Pb2Hg3CrO8 (P21/c): calculated and measured properties

Volume: lab: 16.86 Å³/atom (293 K, diffraction) | calculated: r²SCAN+rVV10 16.19 Å³/atom